DFT results

monoclinic calcium carbide-II, substitutional N impurity at the C site, on 1 of 16 sublattice sites; PBEsol; energy of substitution -1.79 eV
ZrS2 (zirconium disulfide), isolated sheet, -0.75% in-plane biaxial strain; LDA; electron affinity 5.58 eV
K2S3 (potassium trisulfide) (No. 36); r2SCAN+D3(BJ); relative permittivity εr (electronic contribution, averaged over directions) 3.870; long-wavelength index of refraction (isotropic average) 1.967
β-Si3N4 (P63/m), (0001) surface, 7.3 Å film; PBE; electron affinity 3.91 eV; vs measured: Si3N4 (amorphous): electron affinity = 2 eV
cuprite copper(I) oxide, (111) surface, 7.3 Å thick film; PBEsol; calculated Eg^dir 0.631 eV; vs measured: bulk Cu2O (Pn-3m): band gap = 2.0 eV (0 K)
In2PBr (No. 31), (100) surface, 8.3 Å thick film; PBEsol; calculated bandgap 0.48 eV
Al2CO (P-6m2), (11-20) surface, 8.6 Å film; PBEsol; surface energy γ 1.34 J m⁻²
LaCuOS (P4/nmm), (100) surface, 5.9 Å film; r2SCAN; electron affinity 2.51 eV
Ge (germanium); PBEsol; density of electronic states g(E) within roughly 0.4 eV on either side of the Fermi level 0.041 states/eV per atom; highest zone-center phonon frequency of the computed cell 288.0 cm-1
zincblende gallium nitride; HSE06@PBE; calculated bandgap 3.03 eV; vs measured: band gap = 3.3 eV (zincblende, 0 K, direct)
Ti3Co3Ge2Si (P3), Ga substituting for Ge (next to 6 Co and 3 Ti), 1 in 6; PBEsol; density of electronic states g(E) within roughly 0.4 eV on either side of the Fermi level 0.727 states/eV per atom
Ir2TiWO8 (No. 71), (010) surface, 9.7 Å thick film; PET-OMat-S (machine-learned potential); surface energy γ 1.20 J m⁻²
Ni16Ti6Ge7 (No. 225), substitutional Hf impurity at the Ti site, on 1 of 6 sublattice sites; AM05 (remark: doubtful: it includes the strain energy of another functional's geometry); energy of substitution -0.49 eV
Pd (palladium), (111) surface, 6.8 Å thick film; PBEsol; work function 5.36 eV; vs measured: work function = 5.55 eV ((111) face)
ordered GaSe0.75S0.25 (No. 156); PBE+D3(BJ); lattice parameter along the a axis 3.735 Å; lattice constant c 15.83 Å
Hg (P63/mmc), (11-20) surface, 11.4 Å film; PBEsol; work function 4.59 eV; vs measured: Hg (solid, R-3m): work function = 4.46 eV (polycrystal, 173 K, photoemission)
NbTaMgO6 (No. 113); r2SCAN; lattice parameter along the a axis 4.726 Å; lattice constant c 9.187 Å; mass per unit volume 6.379 g/cm^3; mean NN distance 1.989 Å; shortest interatomic contact 1.971 Å
spinel zinc gallate (No. 227); PBEsol; lattice parameter along the a axis 8.340 Å; vs measured: a = 8.37 Å (spinel)
ordered NiGe0.5Si0.5 (No. 31); PET-OMat-S (machine-learned potential); lowest ω_opt(Γ) (< 0 if imaginary) 122.5 cm-1
Hf2ZrS5Se (Cm), sheet, 1 layer; PBE+D3(BJ); energy of cleavage 0.40 J m⁻²
Mg2Ca2OF6 (No. 59); PBEsol; mass per unit volume 3.166 g/cm^3; mean NN distance 2.079 Å; lattice parameter along the a axis 7.020 Å; b-axis lattice constant 7.441 Å; lattice constant c 5.197 Å; avg. distance from Mg to its 7 NNs 2.190 Å
ZrTe2 (zirconium ditelluride) (No. 164), isolated sheet, thickness 1 layer; LDA; work function 5.10 eV
TiMoN2 (P-3m1); PBEsol; elastic stiffness constant C13 183.2 GPa; elastic stiffness constant C33 799.5 GPa; elastic stiffness constant C44 271.5 GPa
HfSTe (No. 12), isolated sheet, thickness 1 layer; LDA; work function 5.17 eV